Relaxed structures from a DFT study of Pd on Li's site in LiNbO3 (R3c)

They can include metastable forms and reference structures, such as a clean host or a free molecule. Learned potentials proposed many of the starting structures, and made any amorphous part.

A periodic cell (Li15Nb16O48Pd, charge +2, net moment 1 μB), relaxed in DD-RSH-CAM:
80
Lattice="-5.1376 -8.8986 0 -10.2753 0 0 -5.1376 -2.9662 -9.2559" pbc="T T T"
Pd -5.161 -2.98 -9.068
Nb -17.86 -10.359 -8.603
Nb -15.45 -6.045 -8.604
Nb -12.921 -10.332 -8.536
Nb -10.277 -5.925 -8.536
O -9.392 -10.65 -7.788
O -14.815 -4.35 -7.771
O -14.494 -10.589 -7.653
O -17.381 -8.878 -7.655
O -12.246 -8.856 -7.668
O -9.25 -7.21 -7.669
O -11.9 -6.178 -7.671
O -6.758 -6.163 -7.676
O -9.682 -4.4 -7.662
O -11.845 -2.77 -7.661
O -14.421 -7.199 -7.65
O -6.771 -2.77 -7.603
Li -10.276 -8.88 -7.016
Li -12.831 -4.452 -6.995
Li -7.742 -4.466 -6.972
Li -15.42 -8.894 -6.876
Nb -12.835 -7.396 -6.208
Nb -7.721 -7.41 -6.214
Nb -10.272 -2.975 -6.201
Nb -5.152 -2.965 -6.143
O -13.856 -8.69 -5.36
O -8.732 -8.711 -5.365
O -16.372 -7.653 -5.357
O -13.456 -5.878 -5.358
O -16.019 -10.348 -5.35
O -10.895 -10.342 -5.334
O -11.216 -7.634 -5.33
O -8.318 -5.887 -5.34
O -11.295 -4.26 -5.332
O -6.121 -4.285 -5.319
O -13.794 -3.172 -5.338
O -8.656 -3.208 -5.339
Li -17.959 -10.354 -4.666
Li -12.868 -10.373 -4.663
Li -15.391 -5.969 -4.655
Li -10.272 -5.918 -4.693
Nb -15.41 -8.899 -3.912
Nb -10.282 -8.871 -3.922
Nb -7.696 -4.472 -3.905
Nb -12.817 -4.442 -3.903
O -6.762 -9.134 -3.051
O -11.876 -9.131 -3.048
O -14.8 -7.377 -3.049
O -9.656 -7.363 -3.014
O -11.827 -5.74 -3.018
O -6.712 -5.748 -3.003
O -9.33 -4.683 -3.018
O -4.186 -4.695 -3.026
O -12.227 -2.938 -3.012
O -7.082 -2.938 -3.043
O -9.251 -1.288 -3.047
O -4.119 -1.275 -3.027
Li -12.861 -7.453 -2.373
Li -10.269 -2.92 -2.382
Li -7.66 -7.435 -2.349
Li -5.132 -2.97 -2.337
Nb -10.243 -5.926 -1.656
Nb -5.086 -5.906 -1.63
Nb -7.687 -1.533 -1.635
Nb -2.638 -1.447 -1.64
O -13.397 -8.857 -0.774
O -8.334 -8.847 -0.724
O -6.086 -7.314 -0.719
O -11.266 -7.209 -0.709
O -13.774 -6.158 -0.734
O -8.645 -6.154 -0.716
O -10.892 -4.388 -0.734
O -5.735 -4.442 -0.715
O -8.718 -2.774 -0.735
O -3.567 -2.757 -0.724
O -6.075 -1.742 -0.731
O -11.2 -1.603 -0.723
Li -7.658 -4.423 -0.023
Li -2.622 -4.43 -0.03
Li -5.135 -0.053 -0.024

A periodic cell (Li15Nb16O48Pd, charge +1, net moment 2 μB), relaxed in DD-RSH-CAM with forces of up to 0.17 eV/Å left:
80
Lattice="-5.1376 -8.8986 0 -10.2753 0 0 -5.1376 -2.9662 -9.2559" pbc="T T T"
Pd -5.136 -2.964 -9.177
Nb -17.914 -10.346 -8.552
Nb -12.9 -10.341 -8.553
Nb -15.416 -6.003 -8.553
Nb -10.273 -5.928 -8.543
O -14.485 -10.596 -7.661
O -9.314 -10.586 -7.667
O -17.342 -8.851 -7.659
O -12.229 -8.87 -7.662
O -14.409 -7.247 -7.656
O -9.254 -7.213 -7.666
O -11.897 -6.179 -7.67
O -6.752 -6.157 -7.665
O -14.783 -4.434 -7.664
O -9.675 -4.404 -7.666
O -11.843 -2.768 -7.66
O -6.724 -2.774 -7.661
Li -10.265 -8.883 -6.982
Li -12.828 -4.462 -6.976
Li -7.727 -4.455 -6.977
Li -15.409 -8.902 -6.909
Nb -12.835 -7.413 -6.216
Nb -7.708 -7.405 -6.22
Nb -10.281 -2.971 -6.217
Nb -5.135 -2.966 -6.171
O -16.024 -10.347 -5.352
O -13.851 -8.703 -5.351
O -8.714 -8.7 -5.358
O -13.456 -5.898 -5.357
O -8.317 -5.879 -5.352
O -8.656 -3.192 -5.353
O -10.891 -10.347 -5.339
O -16.365 -7.642 -5.345
O -11.213 -7.644 -5.342
O -11.292 -4.265 -5.346
O -6.136 -4.26 -5.332
O -13.79 -3.185 -5.333
Li -17.97 -10.369 -4.665
Li -12.847 -10.373 -4.668
Li -15.403 -5.942 -4.664
Li -10.272 -5.926 -4.674
Nb -15.41 -8.895 -3.906
Nb -10.272 -8.879 -3.917
Nb -12.828 -4.455 -3.916
Nb -7.717 -4.455 -3.916
O -11.881 -9.13 -3.05
O -6.759 -9.135 -3.04
O -14.803 -7.377 -3.036
O -9.649 -7.375 -3.024
O -11.841 -5.749 -3.022
O -6.71 -5.725 -3.039
O -9.338 -4.671 -3.032
O -4.195 -4.682 -3.045
O -12.237 -2.944 -3.042
O -7.091 -2.925 -3.042
O -9.266 -1.288 -3.032
O -4.127 -1.291 -3.041
Li -5.139 -2.961 -2.35
Li -10.292 -2.946 -2.355
Li -12.859 -7.449 -2.345
Li -7.671 -7.414 -2.347
Nb -10.273 -5.931 -1.624
Nb -5.111 -5.885 -1.632
Nb -7.684 -1.527 -1.633
Nb -2.619 -1.478 -1.631
O -13.397 -8.842 -0.776
O -6.188 -7.181 -0.774
O -11.242 -1.765 -0.767
O -8.32 -8.865 -0.719
O -11.271 -7.216 -0.709
O -13.798 -6.153 -0.712
O -8.665 -6.15 -0.705
O -10.885 -4.421 -0.715
O -5.748 -4.402 -0.73
O -8.71 -2.768 -0.715
O -3.59 -2.774 -0.732
O -6.08 -1.72 -0.726
Li -7.672 -4.444 -0.023
Li -2.592 -4.428 -0.029
Li -5.141 -0.023 -0.028

A periodic cell (Li15Nb16O48Pd, net moment 1 μB), relaxed in DD-RSH-CAM with forces of up to 0.18 eV/Å left:
80
Lattice="-5.1376 -8.8986 0 -10.2753 0 0 -5.1376 -2.9662 -9.2559" pbc="T T T"
Nb -15.409 -5.97 -8.554
Nb -17.966 -10.367 -8.544
Nb -12.852 -10.404 -8.515
Nb -10.273 -5.926 -8.544
O -14.513 -10.599 -7.679
O -12.232 -8.877 -7.657
O -17.35 -8.847 -7.671
O -14.402 -7.24 -7.664
O -9.253 -7.215 -7.668
O -11.897 -6.182 -7.674
O -6.752 -6.156 -7.663
O -9.677 -4.409 -7.656
O -9.326 -10.566 -7.639
O -14.803 -4.436 -7.645
O -11.862 -2.769 -7.642
O -6.858 -2.757 -7.458
Li -15.41 -8.905 -6.969
Li -10.264 -8.877 -6.962
Li -12.838 -4.455 -6.955
Li -7.749 -4.477 -6.931
Nb -12.84 -7.424 -6.231
Nb -7.693 -7.408 -6.238
Nb -10.282 -2.953 -6.231
Nb -5.155 -2.974 -6.21
O -13.849 -8.711 -5.352
O -8.703 -8.696 -5.358
O -11.21 -7.647 -5.358
O -13.459 -5.909 -5.362
O -8.309 -5.876 -5.371
O -11.301 -4.256 -5.357
O -16.03 -10.341 -5.344
O -10.862 -10.344 -5.332
O -16.357 -7.641 -5.346
O -6.127 -4.268 -5.315
O -13.802 -3.205 -5.347
O -8.679 -3.191 -5.332
Li -17.984 -10.391 -4.668
Li -12.822 -10.374 -4.677
Li -15.408 -5.932 -4.659
Li -10.271 -5.917 -4.661
Nb -15.409 -8.9 -3.905
Nb -10.258 -8.873 -3.931
Nb -12.828 -4.458 -3.93
Nb -7.713 -4.452 -3.922
O -11.871 -9.136 -3.083
O -6.709 -5.734 -3.052
O -12.251 -2.939 -3.062
O -7.072 -2.93 -3.056
O -6.755 -9.132 -3.033
O -14.8 -7.382 -3.036
O -9.644 -7.369 -3.029
O -11.841 -5.746 -3.041
O -9.333 -4.664 -3.04
O -4.199 -4.69 -3.049
O -9.257 -1.282 -3.024
O -4.121 -1.29 -3.046
Li -5.127 -2.966 -2.358
Li -12.825 -7.442 -2.338
Li -7.679 -7.393 -2.32
Li -10.295 -2.954 -2.34
Nb -10.258 -5.925 -1.598
Nb -5.124 -5.888 -1.635
Nb -7.658 -1.513 -1.634
Nb -2.62 -1.488 -1.626
O -13.193 -8.824 -0.798
O -6.275 -7.115 -0.791
O -11.268 -1.838 -0.795
O -8.322 -8.876 -0.695
O -11.255 -7.181 -0.688
O -13.81 -6.166 -0.712
O -8.681 -6.135 -0.686
O -10.884 -4.409 -0.717
O -5.746 -4.402 -0.73
O -3.589 -2.792 -0.733
O -8.7 -2.747 -0.705
O -6.037 -1.748 -0.738
Pd -5.169 -8.868 -0.081
Li -10.288 -8.885 -0.019
Li -7.683 -4.468 -0.013
Li -12.845 -4.445 -0.028

A periodic cell (Li15Nb16O48Pd, charge -1), relaxed in DD-RSH-CAM with forces of up to 0.16 eV/Å left:
80
Lattice="-5.1376 -8.8986 0 -10.2753 0 0 -5.1376 -2.9662 -9.2559" pbc="T T T"
Nb -10.27 -5.932 -8.555
Nb -18.002 -10.38 -8.52
Nb -12.835 -10.398 -8.519
Nb -15.398 -5.916 -8.52
O -14.477 -10.6 -7.654
O -17.352 -8.864 -7.652
O -14.409 -7.239 -7.65
O -9.257 -7.219 -7.668
O -11.893 -6.177 -7.673
O -9.67 -4.41 -7.668
O -9.304 -10.575 -7.59
O -12.227 -8.876 -7.636
O -6.749 -6.16 -7.639
O -14.779 -4.456 -7.588
O -11.848 -2.77 -7.635
O -6.747 -2.772 -7.585
Li -15.411 -8.899 -6.924
Li -10.27 -8.88 -6.946
Li -12.826 -4.465 -6.948
Li -7.721 -4.461 -6.947
Nb -12.856 -7.423 -6.226
Nb -7.693 -7.421 -6.227
Nb -10.275 -2.951 -6.227
Nb -5.138 -2.966 -6.239
O -8.724 -8.706 -5.357
O -13.451 -5.89 -5.358
O -10.89 -10.351 -5.343
O -16.007 -10.346 -5.334
O -13.86 -8.69 -5.332
O -16.371 -7.658 -5.331
O -11.227 -7.641 -5.342
O -8.32 -5.901 -5.349
O -11.281 -4.254 -5.347
O -6.143 -4.258 -5.344
O -13.797 -3.191 -5.337
O -8.653 -3.2 -5.348
Li -17.971 -10.371 -4.667
Li -12.855 -10.375 -4.662
Li -15.406 -5.944 -4.665
Li -10.274 -5.931 -4.633
Nb -10.275 -8.904 -3.924
Nb -12.845 -4.443 -3.924
Nb -7.699 -4.447 -3.924
Nb -15.413 -8.898 -3.838
O -11.9 -9.14 -3.071
O -6.852 -9.124 -3.128
O -14.749 -7.304 -3.124
O -6.69 -5.739 -3.068
O -12.234 -2.924 -3.066
O -9.229 -1.367 -3.114
O -9.661 -7.393 -3.035
O -11.845 -5.735 -3.035
O -9.318 -4.678 -3.039
O -4.191 -4.651 -3.027
O -7.066 -2.946 -3.023
O -4.154 -1.305 -3.021
Li -12.792 -7.418 -2.34
Li -7.733 -7.372 -2.339
Li -10.296 -3.014 -2.336
Li -5.132 -2.969 -2.312
Nb -10.277 -5.933 -1.576
Nb -5.111 -5.917 -1.628
Nb -7.7 -1.513 -1.623
Nb -2.592 -1.464 -1.626
Pd -15.434 -8.89 -1.028
O -13.235 -8.818 -0.759
O -6.31 -7.041 -0.758
O -11.294 -1.938 -0.75
O -8.33 -8.866 -0.704
O -11.254 -7.219 -0.693
O -13.792 -6.151 -0.699
O -8.682 -6.136 -0.683
O -10.899 -4.447 -0.692
O -5.718 -4.396 -0.734
O -8.705 -2.781 -0.703
O -3.601 -2.754 -0.728
O -6.084 -1.741 -0.726
Li -7.677 -4.466 -0.015
Li -2.564 -4.418 -0.015
Li -5.163 -0.008 -0.015
